Calculated properties

TlGaSSe (P63mc), +3.6% uniaxial strain along [11-20], other dimensions held
functional: rev-vdW-DF2
remark: doubtful: the gap is so narrow that the bands may be crossed or inverted
calculated band gap: 0.1 eV

Al3Ga3S6TeSe2 (Cm), +3% biaxial strain in the (001) plane
functional: r2SCAN
hole mass (harmonic mean over directions): 0.881 m_e
energy relative to the unstrained cell: 10.13 meV/atom
mean in-plane stress, positive in tension: 2.290 GPa

Sr2ZrSnO6 (Pmm2, no. 25)
functional: GW (G0W0@PBEsol)
calculated band gap: 5.4 eV

BaZnHgGa2 (Imm2, no. 44)
functional: LDA
volume: 22 Å³ per atom

Pb2CaB2Se6 (C2/m, no. 12)
functional: N12
mean electron effective mass: 0.30 electron masses

Ni5Au (P4/mmm)
functional: HSE06
remark: doubtful: the run may have ended in a false, metastable or unconverged electronic or spin state
net magnetic moment: 0.8 μB per atom

TlCu3Se2 (C2/m, no. 12), +3% isotropic strain within the (001) plane
functional: PBEsol
calculated band gap: 0.2 eV

orpiment (arsenic trisulfide) (P2_1/c, no. 14), -1% isotropic strain within the (010) plane
functional: rev-vdW-DF2
volume: 22 Å³ per atom
measured: unstrained As2S3 (P21/c): volume = 23.38 Å³/atom (diffraction)

Ca3Ag2AsP3 (Cm, no. 8)
functional: LDA
density of states within about 0.2 eV of the Fermi level: 0.433 states/eV per atom

GaBSb2 (R3m, no. 160)
functional: PBEsol
formation energy: 0.3 eV per atom

SnWO5 (C2, no. 5)
functional: GW (G0W0@HSE06)
calculated smallest direct gap: 4.579 eV

C7H4Br2Se (P2_1/m, no. 11)
functional: r²SCAN+D3(BJ)
density: 2.715 g/cm³
mean distance to the nearest neighbour: 1.321 Å
lattice constant a: 4.039 Å
lattice constant b: 13.80 Å
lattice constant c: 7.214 Å
β of the conventional cell: 95.78 °

ZrTaGa4 (P6/mmm), on the lattice of ZrScGa4
functional: r2SCAN
mean distance to the nearest neighbour: 2.628 Å
mean distance from the Ta site to its 14 nearest neighbours: 2.982 Å

Sr2Ca2Sb2S (I4/mmm, no. 139)
functional: PBEsol
remark: doubtful
mean electronic relative permittivity: 10.04
long-wavelength refractive index (mean over directions): 3.168

Ni2Ge (dinickel germanide) (P6_3/mmc, no. 194), +1.6% [11-20] uniaxial strain
functional: v2-sregTM
density of states within about 0.2 eV of the Fermi level: 0.608 states/eV per atom

PoSe2 (R-3m, no. 166), +2% [1-100] uniaxial strain
functional: LDA
calculated band gap: 0.0 eV

NiCo2HfO6 (R3)
functional: HSE06
net magnetic moment: 0.2 μB per atom

Ba2HfGeO6 (P4/mmm, no. 123)
functional: HSE12s
onset of strong absorption (10 per μm): 6.225 eV
reflectance at 589 nm: 11.12 %
refractive index at 589 nm: 2.001
extinction coefficient at 589 nm: 0.000
refractive index at 193 nm: 2.486
extinction coefficient at 193 nm: 0.215

3R-NbS2 (R3m)
functional: optPBE-vdW
formation energy: -1.2 eV per atom
measured: NbS2 (phase not stated): formation enthalpy = -356 kJ/mol, or -1.23 eV/atom (298.15 K)

Cs2CdZnF6 (I4/mmm, no. 139)
functional: HSE06
lattice constant a: 6.186 Å
lattice constant c: 8.748 Å
density: 5.531 g/cm³
mean distance to the nearest neighbour: 2.311 Å

Mn5Co2Ni5 (C2/m, no. 12)
functional: PBEsol
remark: doubtful
density of states within about 0.4 eV of the Fermi level: 1.139 states/eV per atom
spin polarisation near the Fermi level: 12.61 %
largest spin moment on one atom: 2.768 μB

Ag2TeCl6 (R-3, no. 148), ordering with R-3 symmetry, 67% of pairs unlike
functional: r²SCAN+D3(BJ)
lattice constant a: 6.756 Å
lattice constant c: 17.04 Å
density: 4.112 g/cm³
mean distance to the nearest neighbour: 2.580 Å

RbTlSc2S4 (P-6m2)
functional: TM
hole mass (harmonic mean over directions): 0.757 m_e

cubic sodium selenoantimonate, 1.5 GPa
functional: GW (G0W0@PBE)
calculated band gap: 1.9 eV

TiMnTe8 (P422, no. 89)
functional: r²SCAN+rVV10
remark: doubtful: it includes the strain energy of another functional's geometry
formation energy: -0.3 eV per atom

Sc2PSe (Pmmn, no. 59), +0.75% isotropic strain within the (001) plane
functional: r2SCAN
longest distance from P to its first shell of neighbours: 2.705 Å
strain normal to the (001) plane: -0.464 %

InGa2 (I4/mmm, no. 139)
functional: MACE-MPA-0 (machine-learned potential)
remark: doubtful: it relaxed to a cell whose proportions differ from the given one's by over 8%
volume: 22 Å³ per atom

Pb3Sn2Se5 (I4/mmm, no. 139)
functional: MACE-MPA-0 (machine-learned potential)
volume: 29 Å³ per atom

Rb2CuAuCl2Br4 (I4/mmm, no. 139)
functional: SevenNet-l3i5 (machine-learned potential)
remark: without LO-TO splitting
highest zone-center phonon frequency: 383 cm⁻¹

Au3AgSn3 (Cm)
functional: r2SCAN
lattice constant a: 13.26 Å
lattice constant b: 4.365 Å
lattice constant c: 5.598 Å
density: 11.27 g/cm³
mean distance to the nearest neighbour: 2.784 Å
β of the conventional cell: 106.3 °

Co4RhNiAl6 (Imm2), +0.5% uniaxial strain along [001]
functional: HSE12s
calculated band gap: 0.0 eV

MgAl2B6 (P6/mmm, no. 191)
functional: PET-OMAD-S (machine-learned potential)
formation energy: -0.1 eV per atom